First-principles data

| Crystal | Space group | System | Functional | Remark | Result | lab value |
|---|---|---|---|---|---|---|
| KLa2CuTe6 | No. 15 | - | HSE06 | - | computed least direct gap 0.36 eV | - |
| MnO | P-1 | - | r²SCAN | - | computed least direct gap 0.85 eV | - |
| NaPtAs | No. 176 | - | r²SCAN | - | computed band gap 0.00 eV | - |
| CuReO4Cl | Pmmn | - | r²SCAN | - | volume 16.3 Å³ per atom | - |
| LiAuI2 | No. 12 | - | r²SCAN+rVV10 | - | volume 30.6 Å³ per atom | - |
| Li4Ni3Cu2Ge3 | No. 156 | - | r²SCAN | - | computed band gap 0.00 eV | - |
| TlF3 | No. 221 | - | r²SCAN | - | formation energy -1.93 eV per atom | TlF3 (Pnma): formation enthalpy -573.2 kJ/mol (298 K) |
| CuAu3S2 | No. 15 | - | r²SCAN | - | electronic permittivity by r2SCAN 7.31 | - |
| Cs4SnSeCl4 | P21/m | - | r²SCAN+rVV10 | - | formation energy -1.88 eV per atom | - |
| gamma-TeO2 | P212121 | - | r²SCAN | - | volume 15.9 Å³ per atom | volume 15.23 Å³/atom (diffraction) |
| Ni3Be3Si2B | No. 189 | - | the learned potential PET-OMATPES, at its own relaxed structure and not DFT's | - | volume in a learned potential, at its own relaxed structure 9.48 Å³ per atom; formation energy in a learned potential, at its own relaxed structures -0.227 eV per atom; energy above rivals in a learned potential, at its own relaxed structures 160 meV per atom | - |
| SiO2 | No. 194 | non-spin-polarized | r²SCAN+U | - | volume 33.2 Å³ per atom | SiO2 (P3221): volume 12.56 Å³/atom (diffraction) |
| HgHfN2 | No. 166 | - | HSE06 | - | computed band gap 1.48 eV | - |
| NiPtCl6 | No. 148 | - | r²SCAN+rVV10 | - | net magnetic moment 0.00 μB per atom | - |
| CsBiHg2Br6 | No. 7 | - | r²SCAN+rVV10 | - | volume 34.2 Å³ per atom | - |
| Ag7CuAs4O14Cl | Cc | - | r²SCAN | - | computed band gap 0.83 eV | - |
| KMo2O4 | No. 2 | - | r²SCAN+rVV10 | - | net magnetic moment 0.00 μB per atom | - |
| K2NiCoCl6 | No. 11 | - | r²SCAN+U+rVV10 | - | computed band gap 3.02 eV | - |
| Pt3Bi2Se2 | No. 199 | - | r²SCAN | - | net magnetic moment 0.00 μB per atom | - |
| Ba3Rh2CuAs3 | P-62m | - | r²SCAN | - | net magnetic moment 0.00 μB per atom | - |
| Ta3W2C4 | P-3m1 | - | r²SCAN | - | shear modulus 174.3 GPa; Young's modulus 445 GPa | - |
| TiO(IO3)2 | No. 36 | - | r²SCAN+rVV10 | - | volume 14.7 Å³ per atom | - |
| NaCeS2 | No. 166 | - | PBE | - | net magnetic moment 0.25 μB per atom | - |
| HgFeS2 | No. 122 | - | r²SCAN | - | largest atomic moment 3.20 μB; magnetisation 0.00 T; size of the spin polarisation at Fermi level 0.0 %; lead of parallel spins over the best other order -101 meV per magnetic atom | - |
| Dy2CoRuO6 | No. 14 | - | r²SCAN | - | density 8.56 g/cm³; energy above competing phases 36 meV/atom | - |
| TlLaMnO4 | P4/nmm | - | r²SCAN+rVV10 | the magnetic order is undecided | net magnetic moment 0.43 μB per atom | - |
| Na2LiAs | No. 194 | - | DD-RSH-CAM with spin-orbit coupling | - | computed band gap 1.44 eV | - |
| Li2MgSiO4 | No. 121 | - | r²SCAN | - | formation energy -2.79 eV per atom | - |
| wurtzite InSb | No. 186 | - | r²SCAN+rVV10 | - | net magnetic moment 0.00 μB per atom | - |
| LaCo3Cu2 | P6/mmm | - | r²SCAN | - | density 8.21 g/cm³; energy above competing phases 58 meV/atom; cohesive energy 4.36 eV/atom; states at Fermi level 0.35 per eV per atom | - |
| LaRh3GaGe | No. 187 | - | r²SCAN | - | net magnetic moment 0.00 μB per atom | - |
| PSI3 | No. 62 | - | r²SCAN+D4 | - | formation energy -0.10 eV per atom | - |